Simulation summary

PBEsol+D3(BJ) gives the (11-20) surface of Al4P2AsSb (R3m) (6.1 Å film) an ionization potential of 5.08 eV. PBE predicts that Ta3Zr2NbSn2 (Pm) has a V/N of 20.2 Å³ per atom. r²SCAN+D3(BJ) gives a (11-20)-oriented surface of Cl2 Cu1 Na1 (P3m1, no. 156) (film thickness 8.1 Å) a surface energy of 0.17 J/m². PBE predicts that As4 Au3 Pt1 Sr4 (P63/mmc, no. 194) has a density ρ of 7.902 g/cc, a mean nearest-neighbour distance of 2.816 Å, a lattice parameter a of 8.899 Å, a unit cell dimension c of 8.800 Å, an average distance from Pt to its 3 nearest neighbors of 2.497 Å and an average distance from Au to its 3 nearest neighbors of 2.594 Å. r2SCAN gives neutral V_As (site 4 of 5) in ordered In0.4Al0.6As (Cm, no. 8) (cell size N_atoms = 30) an average displacement of first-nearest-neighbor atoms away from the defect site of -0.259 Å and a maximum displacement of a host atom from its unrelaxed position of 0.485 Å. PBEsol gives a (100)-oriented surface of Cd1 Hg1 Te3 Zn1 (Imm2, no. 44) (film thickness 4.5 Å) an ionization potential of 5.15 eV. SevenNet-l3i5 (machine-learned potential) gives neutral V_Pt (next to 1 Ir, 2 Ni, 1 Pt and 6 Si) in Ir1 Ni5 Pt2 Si8 (Pm, no. 6) (32-atom cell, μi = μi(pure element)) a formation energy E_f of 1.89 eV. PBE gives neutral V_As in As2 Ba1 Pd2 (P2/m, no. 10) (cell size N_atoms = 30) a DOS within ~0.4 eV of EF of 0.461 states/eV per atom. PBEsol predicts that neutral V_Si (next to 1 Ge and 3 Si) in ordered Si0.875Ge0.125 (P-43m, no. 215) (cell size N_atoms = 32) (remark: doubtful: the moment doesn't fit the electron count, so bands are partly filled on this k-mesh) has a net spin magnetisation per cell of 0.526 μ_B and a largest local magnetic moment (spin contribution) of 0.041 μ_B. PET-MAD-S 1.6 (machine-learned potential) gives ordered In0.75Ga0.25Sb (P-43m, no. 215) an isotropic aggregate VP of 3.609 km/s, a polycrystalline shear wave velocity of 1.980 km/s and an elastic Debye temperature θD of 204.0 K. PW91 predicts that a (110)-oriented surface of Ca1 Li2 Si1 (P4/mmm, no. 123) (film thickness 5.0 Å) (remark: doubtful: it includes the strain energy of another functional's geometry) has a surface energy of 0.40 J/m². r2SCAN gives Pt10AuAlAsP (Pmm2) a DOS within ~0.4 eV of EF of 0.437 states/eV per atom. LDA gives Ga_Si (site 2 of 9) in ordered Ge0.25Si0.75 (Pm, no. 6) (1 of 18 replaced) (remark: doubtful: it includes the strain energy of another functional's geometry) an energy of substitution of 0.58 eV. SCAN predicts that Ti substituting for Sc (site 1 of 2) in Sc3In2N5 (C2/m) (11.1% Ti) has a theoretical maximum bandgap in the neighbourhood of the Fermi energy of 1.675 eV and a theoretical HOMO-LUMO gap of 0.000 eV. r2SCAN predicts that a (010)-oriented surface of ferroelectric NaNO2 (film thickness 13.5 Å) has a mean nearest-neighbour distance of 1.541 Å, a distance between the top and bottom atomic planes of the slab of 12.90 Å and a shortest interatomic contact of 1.242 Å. r2SCAN gives P_C (next to 1 Si and 3 Ti) in C2 Si1 Ti1 (R3m, no. 160) (1 of 14 replaced) (remark: doubtful) a net spin magnetisation per cell of 0.481 μ_B and a largest local magnetic moment (spin contribution) of 0.060 μ_B. PET-OMAD-S (machine-learned potential) gives neutral V_Sn in ordered Si0.5Ge0.25Sn0.25 (Pmm2, no. 25) (32-atom supercell at +2% (001) epitaxial strain ({001} in tetragonal indexing), pure-element chemical potentials) a formation energy E_f of 2.41 eV. PBEsol gives Hf1 O12 Pb4 Sn2 Zr1 (Amm2, no. 38) (remark: doubtful: it includes the strain energy of another functional's geometry) an energy of mixing ΔE_mix (reference states: Pb2ZrSnO6 and Pb2HfSnO6, both in space group Pmm2) of 0.071 meV atom⁻¹. PBE gives In (I4/mmm) a lattice parameter a of 3.933 Å, a unit cell dimension c of 3.577 Å, a density ρ of 6.892 g/cc, a mean nearest-neighbour distance of 3.306 Å and an average distance from In to its 10 nearest neighbors of 3.361 Å. Experiment gives it a = 3.253 Å (tetragonal) and a density of 7.28 g/cm³ (298 K, from structural data). PET-MAD-S 1.6 (machine-learned potential) gives an isolated sheet of Pt1 S1 Se1 (P21/m, no. 11) (1-layer slab) (remark: doubtful: it includes the strain energy of another functional's geometry) a formation energy per atom of -0.44 eV/atom. PET-OMat-S (machine-learned potential) predicts that the (110) surface of Au (Im-3m) (9.2 Å film) has a surface energy of 0.78 J/m². Experiment gives Au (Fm-3m) a mean surface energy of 1.41 J/m² (near melting point). PBE predicts that Hf1 S2 Sn1 Te2 (P3m1, no. 156) has a theoretical electronic band gap of 0.00 eV. RPBE predicts that a (110)-oriented surface of NaCl-type InTe (film thickness 20.0 Å) has a theoretical electronic band gap of 0.00 eV. As measured, bulk InTe (I4/mcm) has a band gap of 0.22 eV (polycrystal, optical absorption). RPBE+SOC gives ordered Ni3Ge0.5Si0.5 (P4/mmm, no. 123) (remark: doubtful) a DOS within ~0.4 eV of EF of 0.533 states/eV per atom. PBE predicts that a (11-20)-oriented slab of F4 Na1 Y1 (thickness ≈ 8 Å, indexed as {110} in the underlying cubic cell, Sc substituted for the outermost Y) has an electron affinity (EA) of 1.59 eV. revPBE+D3(BJ) predicts that a (11-20)-oriented surface of alpha-Mg3Bi2 (film thickness 9.4 Å) has an ionization potential of 3.76 eV. PBE0@PBE gives an isolated sheet of Sb2 Se3 (Pnma, no. 62) (2L) an ionization potential of 5.59 eV. Experiment gives Sb2 Se3 (orthorhombic, Pbnm setting, Pnma) an ionisation energy of 5.13 eV ((100) face, XPS valence band edge and secondary electron cut-off). PET-OMat-S (machine-learned potential) predicts that neutral V_N (site 8 of 8) in Al1 Ga6 In1 N8 (Pm, no. 6) (32-atom cell, μi = μi(pure element)) has a formation energy E_f of 3.26 eV. rigid-ion Morse (force field) gives a (11-20)-oriented surface of ordered Mg0.75Zn0.25O (R-3m, no. 166) (film thickness 6.0 Å) a surface energy of 1.98 J/m². PBE predicts that a (0001) film of FeCo2 (about 12 Å thick ({111} on the underlying cubic axes), with Pt for the outermost Co) has a magnetization M of 1.54 μ_B/atom. PBE predicts that a (0001)-oriented surface of O3 Sc2 (R-3c, no. 167) (film thickness 7.2 Å) has an ionization potential of 8.26 eV. PW91 gives In1 Pd1 (P4/mmm, no. 123) (biaxially strained by +1% in the (001) plane) a DOS within ~0.4 eV of EF of 0.367 states/eV per atom.